{"compound": "SrAu2PdGe", "space_group": "Imm2", "method": "PET-MAD-S 1.6 (machine-learned potential)", "remark": "doubtful: it relaxed to a cell whose proportions differ from the given one's by over 8%; without LO-TO splitting", "highest optical phonon frequency at Γ [cm-1]": 216}
{"compound": "Al5Cu2Ru3", "space_group": "P4/mmm", "method": "MACE-MPA-0 (machine-learned potential)", "remark": "without LO-TO splitting", "highest optical phonon frequency at Γ [cm-1]": 330}
{"compound": "Nb4CuAl", "space_group": "I422", "method": "r2SCAN", "remark": "without LO-TO splitting", "highest optical phonon frequency at Γ [cm-1]": 404}
{"compound": "TlSe-type InGaTe2", "space_group": "I4/mcm", "system": "+2% biaxial strain in the (110) plane, other dimensions held", "method": "PBEsol", "remark": "without LO-TO splitting", "highest optical phonon frequency at Γ [cm-1]": 213}
{"compound": "Bi3Al2In", "space_group": "Imm2", "method": "PBEsol", "remark": "without LO-TO splitting", "highest optical phonon frequency at Γ [cm-1]": 275}
{"compound": "IrGe", "space_group": "P2_13", "method": "PBEsol", "remark": "without LO-TO splitting", "highest optical phonon frequency at Γ [cm-1]": 224}
{"compound": "wurtzite gallium phosphide", "space_group": "P6_3mc", "system": "+0.75% biaxial strain parallel to (10-10)", "method": "r2SCAN+D3(BJ)-ATM", "remark": "without LO-TO splitting", "highest optical phonon frequency at Γ [cm-1]": 373, "expt.": "unstrained GaP (F-43m): highest zone-centre phonon = 364.8 cm⁻¹ (far-infrared ellipsometry)"}
{"compound": "GeV3C3Sn", "space_group": "Amm2", "method": "r2SCAN", "remark": "without LO-TO splitting", "highest optical phonon frequency at Γ [cm-1]": 663}
{"compound": "B5N3PAs", "space_group": "Imm2", "method": "PBEsol", "remark": "without LO-TO splitting", "highest optical phonon frequency at Γ [cm-1]": 1021}
{"compound": "Ti3TaN", "space_group": "Pm-3m", "method": "r2SCAN", "remark": "without LO-TO splitting", "highest optical phonon frequency at Γ [cm-1]": 578}
{"compound": "L12 Ni3Pt", "space_group": "Pm-3m", "system": "+2% biaxial strain parallel to (110)", "method": "PBEsol", "remark": "without LO-TO splitting", "highest optical phonon frequency at Γ [cm-1]": 263}
{"compound": "AuV", "space_group": "P4/nmm", "system": "at 16 gigapascals", "method": "r2SCAN", "remark": "without LO-TO splitting", "highest optical phonon frequency at Γ [cm-1]": 320}
{"compound": "ordered In0.4Al0.6N", "space_group": "R-3m", "system": "at 7.5 gigapascals", "method": "r2SCAN", "remark": "without LO-TO splitting", "highest optical phonon frequency at Γ [cm-1]": 774}
{"compound": "Ag4NaCl5", "space_group": "I4/mmm", "system": "uniaxially strained by +1.5% along [001], zero transverse strain", "method": "r2SCAN", "remark": "without LO-TO splitting", "highest optical phonon frequency at Γ [cm-1]": 191}
{"compound": "AlBN2", "space_group": "R3m", "system": "ε_[0001] = +1.5%, uniaxial", "method": "r2SCAN", "remark": "without LO-TO splitting", "highest optical phonon frequency at Γ [cm-1]": 1139}
{"compound": "Fe3Cd2Si", "space_group": "R-3m", "method": "HISS", "remark": "without LO-TO splitting", "highest optical phonon frequency at Γ [cm-1]": 406}
{"compound": "Ag5Cu", "space_group": "P4/mmm", "method": "EAM (force field)", "remark": "without LO-TO splitting", "highest optical phonon frequency at Γ [cm-1]": 192}
{"compound": "Al3InN2As2", "space_group": "P3m1", "method": "MACE-MPA-0 (machine-learned potential)", "remark": "without LO-TO splitting", "highest optical phonon frequency at Γ [cm-1]": 659}
{"compound": "KGeO6I", "space_group": "P312", "method": "WC", "remark": "without LO-TO splitting", "highest optical phonon frequency at Γ [cm-1]": 660}
{"compound": "AgCN (silver cyanide)", "space_group": "P6mm", "method": "sX-LDA", "remark": "without LO-TO splitting", "highest optical phonon frequency at Γ [cm-1]": 2421, "expt.": "AgCN (R3m): highest zone-centre phonon = 2164 cm⁻¹ (powder, infrared spectroscopy)"}
{"compound": "ordered Sc0.5In0.5N", "space_group": "P3m1", "method": "LDA", "remark": "without LO-TO splitting", "highest optical phonon frequency at Γ [cm-1]": 576}
{"compound": "PbSn4GeS2Te4", "space_group": "Cm", "method": "r2SCAN", "remark": "without LO-TO splitting", "highest optical phonon frequency at Γ [cm-1]": 253}
{"compound": "AgCaSb", "space_group": "F-43m", "method": "PBEsol", "remark": "without LO-TO splitting", "highest optical phonon frequency at Γ [cm-1]": 186}
{"compound": "Zn4Au2Rh", "space_group": "I4/mmm", "method": "PBEsol", "remark": "without LO-TO splitting", "highest optical phonon frequency at Γ [cm-1]": 233}